Computed values

When unstrained Mn2V2O7 (C2/m) is measured, the volume is 12.85 Å³/atom (diffraction). GGA-PBE predicts that beta-Mn2V2O7 [C2/m] (+2% biaxial strain in the (100) plane) has a volume per atom of 12.9 Å3/atom.
GGA-PBE gives Al2YInN4 [P-42m] (biaxially strained by +1.5% in the (110) plane) a lattice parameter along the a axis of 4.729 angstrom, a c lattice constant of 4.973 angstrom, a density of 4.685 g/cm^3, an average nearest-neighbor distance ⟨d_NN⟩ of 2.024 angstrom, a shortest Al nearest-neighbour distance of 1.953 angstrom and a maximum first-shell bond length around aluminum of 1.977 angstrom.